According to GFN1-xTB (tight binding), In2GaAlP4 (P-4m2) (+0.5% biaxial strain in the (001) plane) has an energy relative to the unstrained structure of 0.333 meV per atom and an average in-plane normal stress (+ tensile, − compressive) of 0.445 GPa.
According to DFT (PBEsol), chalcopyrite BeSiN2 (I-42d) (remark: doubtful) has a directional harmonic mean hole mass ⟨1/m_h*⟩⁻¹ of 0.676 m_0.
According to DFT (PBE), GaAl3N4 (P3m1) (remark: without LO-TO splitting) has an ω_max(Γ) of 794 1/cm.
According to r2SCAN meta-GGA, rock-salt HfN (Fm-3m) (remark: doubtful: it includes the strain energy of another functional's geometry) has a total energy with respect to the P63/mmc structure of -17.84 meV per atom.
According to r2SCAN meta-GGA, trigonal PbZn5STe5 (P3m1) has a volume of 29.3 Å3/atom.
According to DFT (PBE), Hf3SnO8 (P-43m) has a calculated lowest direct band-gap energy E_dir of 4.223 eV.
At the DFT-LDA level, trigonal Ga8Se5S3 (P3m1) (remark: doubtful: it includes the strain energy of another functional's geometry) shows a formation energy of -0.63 eV per atom.
At the DFT-LDA level, trigonal CdZnSSe (P3m1) (in the MgZnSSe lattice) (remark: without LO-TO splitting) shows an ω_max(Γ) of 358 1/cm.
According to MACE-MPA-0 (machine-learned potential), orthorhombic GaAlAsBi (I212121) (biaxial ε_∥ = -1%, (001) plane) has an energy relative to the unstrained structure of 1.164 meV per atom and an average in-plane normal stress (+ tensile, − compressive) of -0.667 GPa.
According to PBE+D3(BJ), 1T-SnSe2 (P-3m1) (+2% uniaxial strain along [1-100]) has a strain averaged over the two transverse directions of -0.688 %.
According to DFT-LDA, orthorhombic CdHg3S3Se (Amm2) (remark: without LO-TO splitting) has an ω_max(Γ) of 288 1/cm.
According to GFN1-xTB (tight binding), tetragonal InAlP2 (indium aluminum phosphide) (P-4m2) (biaxial ε_∥ = -1%, (001) plane) has an energy relative to the unstrained structure of 1.306 meV per atom and an average in-plane normal stress (+ tensile, − compressive) of -0.883 GPa.
At the HSE06+D3(BJ) level, zinc-blende GaBi shows a calculated bandgap energy of 0.00 eV.
At the DFT (PBEsol) level, trigonal Ti2Nb3ZrN6 (titanium niobium zirconium nitride) (P3m1) shows a N(E) within ~0.4 eV of E_F of 0.409 states/eV per atom.
At the DFT (PBEsol) level, monoclinic PbGe3 (lead germanide) (C2/m) shows a volume of 27.0 Å3/atom.
According to GFN1-xTB (tight binding), trigonal In2AlP2As (P3m1) has a Hill-averaged shear modulus G_H of 22.68 GPa, a Young's modulus (Voigt–Reuss–Hill average) of 60.74 GPa, a c11 of 95.61 GPa, a c12 of 48.94 GPa, a c13 of 42.47 GPa and a c33 of 107.7 GPa.
At the GW (G0W0@PBE) level, orthorhombic Li2AgCl3 (lithium silver chloride) (Immm) shows a calculated lowest direct band-gap energy E_dir of 5.612 eV.
At the PBEsol0 level, YLuAl2O6 (I-42m) shows a calculated lowest direct band-gap energy E_dir of 6.122 eV.
According to DFT (PBEsol), orthorhombic TiHfSi4 (titanium hafnium silicide) (F222) has a ρ_calc of 6.317 g/cc, a ⟨d_NN⟩ of 2.577 Å, a cell parameter a of 4.889 Å, a b of 8.369 Å, a cell length c of 8.704 Å and an average of the 10 shortest interatomic distances from the Hf site of 2.729 Å.
In experiments on MgZnO2 (alloy, P63mc), the band gap is 4.5 eV (film). At the WC level, trigonal MgZnO2 (magnesium zinc oxide) (P3m1) (biaxial ε_∥ = -1%, (0001) plane) shows a calculated lowest direct band-gap energy E_dir of 1.705 eV.
According to DFT (PBEsol), monoclinic TiMnSi2 (titanium manganese silicide) (P21) (+1% strain along [001], no Poisson relaxation) has a ⟨d_NN⟩ of 2.369 Å, a distance from manganese to the closest atom in its first coordination shell of 2.268 Å and a largest Mn–ligand distance in the first coordination shell of 2.268 Å.
At the PW91 level, WS3 (Pm-3m) (remark: doubtful: it includes the strain energy of another functional's geometry) shows a total energy with respect to the P6/mmm structure of 40.36 meV per atom.
According to DFT (PBE), hexagonal WMo3Ru4 intermetallic (P-6m2) has a N(E) within ~0.2 eV of E_F of 0.903 states/eV per atom.
In the lab, unstrained CsNiCl3 (P63/mmc) shows an ordered moment of 1.05 μB (for Ni, extrapolated to 0 K). According to PBEsol+U, CsNiCl3 (P63/mmc) (-1.2% uniaxial strain along [0001]) has a largest atomic spin magnetic moment of 1.696 μB, an energy relative to the unstrained structure of 0.819 meV per atom and a σ (uniaxial, tension positive) of -0.705 GPa.
According to HSE06 hybrid DFT, orthorhombic CdZn3S2Se2 (Cmm2) has a calculated bandgap energy of 2.26 eV.
According to PET-OMat-S (machine-learned potential), tetragonal NbSi4C5 (I-4m2) (remark: without LO-TO splitting) has an ω_max(Γ) of 842 1/cm.
According to PBE+D3, a sheet of BiInSb2Te6 (remark: doubtful) has an EA of 4.55 eV.
At the DFT (PBEsol) level, trigonal In2Al4NSb5 (P3m1) (P = 4.5 GPa) shows a N(E) within ~0.4 eV of E_F of 0.165 states/eV per atom.
According to r²SCAN+D3(BJ), orthorhombic WMoSe4 (tungsten molybdenum selenide) (Pmma) (biaxial ε_∥ = +1%, (001) plane) has an energy relative to the unstrained structure of 1.564 meV per atom and an average in-plane normal stress (+ tensile, − compressive) of 1.174 GPa.
At the r2SCAN meta-GGA level, HfZr2Ti3N6 (C2/m) shows a cell parameter a of 9.895 Å, a b of 4.431 Å, a cell length c of 6.255 Å, a ρ_calc of 7.507 g/cc, a ⟨d_NN⟩ of 2.195 Å and a lattice parameter β (conventional cell) of 108.3 degrees.
According to r²SCAN+D3(BJ), trigonal InB2N2Sb (P3m1) (P = 6 GPa) has a N(E) within ~0.2 eV of E_F of 0.121 states/eV per atom.
According to SevenNet-0 (machine-learned potential), CsCl-type CuPd (biaxial ε_∥ = -1%, (001) plane) (remark: without LO-TO splitting) has an ω_max(Γ) of 195 1/cm.